crystal & symmetry & case & expt. & functional & mean atomic volume [Å³ per atom] \\
\hline
β-zinc pyrovanadate & C2/m & uniaxial strain ∥ [100]: -3.6% & unstrained Zn2V2O7 (C2/m): volume 12.71 Å³/atom (diffraction) & DFT (PBEsol) & 11.9 \\
TiMoGe$_2$Si$_2$ & C2 & biaxial ε$_∥$ = +2.4%, (100) plane & - & DFT (PBEsol) & 14.9 \\